hafnium silicide (Hf5Si4) [P41212]
functional: DFT-r2SCAN
calculated E_g: 0.00 eV

iron aluminum boride (Fe3Al2B2) [Cmmm]
functional: DFT-r2SCAN
shear modulus G: 123 GPa
elastic modulus (E): 299 GPa

NbMoB [Cmcm], (041) surface
functional: DFT-r2SCAN
specific surface energy: 3.30 J/m2

yttrium nickel silicide (YNiSi3) [Cmmm]
functional: r2SCAN, at 300 K with vibrations
V(300 K) from r2SCAN with phonon contributions: 16.42 Å³/atom
experiment: YNiSi3 (Amm2): volume = 16.59 Å³/atom (diffraction)

1T-hafnium diselenide [P-3m1]
functional: G₀W₀@r2SCAN
G0W0 onset of fast impact ionisation for electrons: 5.25 eV
calculated G₀W₀ bandgap E_g entering the impact ionisation rates: 1.49 eV
onset of fast hole impact ionization (II) in one-shot GW: 3.8 eV
G0W0 quasiparticle lifetime of electrons 15 eV above the conduction band minimum: 0.55 fs
experiment: band gap = 1.13 eV (n-type)

Hf2S (dihafnium sulfide) [P63/mmc]
functional: optB86b-vdW
net spin moment: 0.00 Bohr magnetons per atom

Tm2CuO4 [P21/c]
functional: r2SCAN+U
Debye sound velocity: 2.89 km/s
fastest elastic wave speed in any crystal direction: 6.56 km/s
minimum sound velocity over all directions: 1.83 km/s
longitudinal acoustic impedance of the polycrystalline aggregate: 49.0 MRayl
Cahill–Watson–Pohl κ_L,min at T = 300 K: 1.00 W/mK

zirconium titanium carbide (ZrTiC) [C2/m], (201) facet
functional: DFT-r2SCAN
specific surface energy: 1.92 J/m2

pseudobrookite Sc2TiO5
functional: DFT-HSE06
calculated E_g: 4.93 eV

CuAl2Se3I [Cm]
functional: DFT-r2SCAN
r2SCAN Boltzmann-transport lattice thermal conductivity κ_l along the best-conducting direction at 300 K: 6.47 W/mK

intermetallic TiW3 [Immm]
functional: the Boltzmann equation for a metal (r2SCAN, scaled by Ziman's formula, with PBEsol's spin-orbit correction)
ρ_ph(77 K) from Ziman's formula (r2SCAN, with any SOC correction): 1.69 micro-ohm cm

intermetallic Sc2IrGa [Fm-3m]
functional: DFT-r2SCAN
E_f: -0.86 eV atom⁻¹

alpha-strontium metatantalate
functional: r2SCANh
calculated lowest direct bandgap: 4.68 eV
calculated band gap with SOC: 4.65 eV
theoretical density: 7.68 g/cm^3
signed distance to the hull of all other phases (positive above): -30 meV/atom
experiment: band gap = 4.4 eV (orthorhombic)

magnesium zinc phosphide (Mg2ZnP2) [P3m1]
functional: ensemble Monte Carlo (on r2SCAN's valleys corrected by HSE06)
remark: with couplings borrowed from higher states
electron drift velocity reduction from E_peak to 2E_peak: 20 %
electron v_d,max: 1.23 10⁷ cm/s
E-field to attain 90% of max. electron velocity: 90 kV/cm
μ_e along the field (Monte Carlo): 210 cm2/V·s
average electron energy at 100 kV/cm: 0.117 eV
electron v_avg from x = 0 to 50 nm under an applied field of 100 kV/cm: 1.15 10⁷ cm/s

Nb3SBr4Cl3 [P3m1], carriers: electrons
functional: PBEsol, with the gap widened to HSE06's
electronic dielectric constant with a scissor shift to the HSE06 band gap: 5.7
static dielectric constant with the band gap corrected to the HSE06 value: 7.3

calcium niobium oxide (CaNbO4) [P-1], (110) facet
functional: DFT-r2SCAN
specific surface energy: 0.63 J/m2

SrZn2O3 [Cmc21]
functional: PBE0
V/N: 14.3 Å³/atom

Y2S3 [C2/m]
functional: DFT-HSE06
calculated lowest direct bandgap: 1.43 eV
experiment: Y2S3 (monoclinic, P21/m): band gap = 2.58 eV

Ni4Ge3Si [P21/m]
functional: DFT-r2SCAN
theoretical density: 7.71 g/cm^3
signed distance to the hull of all other phases (positive above): 21 meV/atom
energy of cohesion: 4.67 eV atom⁻¹
DOS at the Fermi level: 0.27 per eV per atom

intermetallic KAu3Ga4 [P4/mmm]
functional: r2SCAN+rVV10
shear modulus G: 15 GPa
elastic modulus (E): 43 GPa

3R-tantalum disulfide
functional: r2SCAN+rVV10, harmonic
lowest r2SCAN phonon frequency at zone-boundary points q = G/2 (negative if imaginary): -89 cm^-1
highest zone-centre mode frequency from r²SCAN, neglecting LO–TO splitting: 405 cm^-1
frequency of the lowest-lying optic mode at the Brillouin-zone centre (r²SCAN, imaginary taken as negative): 231 cm^-1
max. phonon freq. (r2SCAN): 405 cm^-1
ω of the most imaginary phonon mode (vdW-corrected r2SCAN, negative, 0 if absent): -89 cm^-1
experiment: TaS2 (2H, P63/mmc): highest zone-centre phonon = 400 cm⁻¹ (Raman spectroscopy)

Cu3V2O8 (copper(II) orthovanadate) [P-1]
functional: DFT-HSE06
phonon mean free path at 50% cumulative lattice thermal conductivity at 300 K (BTE, HSE06): 34.5 nm
4-phonon scattering normalised by total scattering for heat-transporting modes at 300 K (phonon Boltzmann equation, HSE06 hybrid DFT): 11.3 %

copper mercury aluminum telluride (CuHg2AlTe4) [I-42m], temperature: 300, grain: 50
functional: r2SCAN+rVV10
r2SCAN Boltzmann-transport lattice thermal conductivity κ_l along the best-conducting direction at 300 K: 1.67 W/mK
r2SCAN-BTE orientationally averaged lattice thermal conductivity at 300 K in the isotopically pure limit: 1.43 W/mK
4ph scattering rate Γ_4ph normalised by the total rate for heat-carrying modes at 300 K (BTE with r2SCAN force constants): 28.8 %
r2SCAN BTE mean free path Λ_50 at 50% thermal conductivity accumulation at 300 K: 15.1 nm
lattice contribution to the thermal conductivity along a at 300 K (Boltzmann transport, r2SCAN functional): 1.67 W/mK
κ_lat,b (300 K, BTE, r2SCAN): 1.67 W/mK

TaWB [P4/mbm]
functional: DFT-r2SCAN
hyperbolic bandwidth: 0.00 eV
chroma in the L*a*b* color space: 1
L*: 75
CIELAB a*: 1
colour coordinate b*: -1
minimum principal-axis plasma energy ħω_p,min: 4.06 eV